Computed values

crystal	space group	case	measured	theory	remark	theoretical band gap [eV]
wurtzite indium phosphide	-	-	InP (P63mc): band gap = 1.42 eV (nanostructure, 300 K, photoluminescence)	PBEsol	-	0.57
ordered In0.25Ga0.25Al0.5N	Pm	-	-	HSE06@PBE	-	2.73
ordered GaSe0.5S0.5	P-6m2	-	-	r2SCAN+rVV10	-	1.42
tantalum niobium molybdenum selenide Ta2NbMoSe8	Imm2	biaxially strained by +3.6% in the (010) plane	-	r2SCAN+rVV10	-	0.00
SiWO5	I4mm	-	-	PBE	-	1.48
GaAl2B3Sb6	P3m1	-	-	SCAN	-	0.00
In2GaAlP4	P1	Cm order with 46% unlike pairs	Al0.25Ga0.25In0.5P (alloy, F-43m): band gap = 2.25 eV (disordered alloy, at direct-indirect crossover composition)	PBE	-	1.03
CsO3Cl	Pnma	+3.6% biaxial strain in the (001) plane	-	rSCAN	-	6.13
ordered Ge0.5Si2.5N4	I-4	biaxially strained by +2% in the (001) plane	-	HSE06@PBE	-	5.01
In4AlGaN3P3	P3m1	-	-	PW91	-	0.00
ordered PbZr0.5Ti0.5O3	I4/m	-	-	r2SCAN0	-	4.51
Rb2MgZnF6	P4/mmm	-0.75% biaxial strain in the (001) plane	-	PBE+D4	-	4.61
magnesium tin oxide MgSnO2	P4mm	-	-	r2SCAN+D3(BJ)	-	1.94
tin mercury sulfide SnHgS2	P4/mmm	-	-	WC	-	0.00
zirconium vanadium tungsten carbide ZrVWC2	R3m	under biaxial strain of +2.4% in the (0001) plane, other dimensions fixed	-	vdW-DF-cx	-	0.00
full-Heusler CrCo2Al	-	-	band gap = 0 eV (L2_1, metallic, no gap)	LDA	-	0.00
fergusonite YNbO4	C2/c	+1.5% uniaxial strain along [001]	unstrained YNbO4 (monoclinic fergusonite, C2/c): band gap = 4.56 eV (powder, 300 K, diffuse reflectance)	HSE06@PBE	-	5.60
chromium iron chloride CrFeCl4	Cm	biaxially strained by -1.2% in the (001) plane	-	LDA	-	0.00
Pd-Au-Ag compound Pd2AuAg	C2/m	P = 15 GPa	-	PBE	-	0.00
ordered GaP0.6As0.4	R3m	+1% uniaxial deformation along [0001]	unstrained GaP0.6As0.4 (alloy, F-43m): band gap = 2.1 eV (300 K)	PBE+D3(BJ)	-	1.20
ordered PbHf0.5Ti0.5O3	Pmm2	-	-	GW (G0W0 from PBE)	-	3.58
wurtzite zinc oxide	P63mc	-	band gap = 3.3 eV (298 K)	HSE06+D3(BJ)	-	2.48
yttrium gallium aluminum nitride YGa2AlN4	P-42m	-	-	WC	-	1.40
RuSi (ruthenium monosilicide)	P213	with the lattice vectors of FeSi	-	HSE06	doubtful: the step to a band edge, which was taken from another method's bands, may not hold here	0.54
zinc-blende ZnS	F-43m	biaxially strained by +2% in the (111) plane	unstrained ZnS (β, F-43m): band gap = 3.6 eV (0 K)	HSE06	-	2.69
TiSi2O6	C2	-1% biaxial strain in the (001) plane	-	PBE	-	4.23
Rb2TiF6 (rubidium hexafluorotitanate)	P-3m1	-	-	HSEsol	-	6.93
YGaAl2N4	P-42m	-	-	PBE	-	1.75
WSiGe	P3212	+1.5% uniaxial deformation along [0001]	-	PBE0	-	1.07
Pt4AuCuSn2	Amm2	-	-	PBEsol	-	0.00
SnZnSSe	P3m1	-	-	vdW-DF2	-	0.71
WS2 (tungsten disulfide)	-	2D sheet	-	HSEsol	-	2.38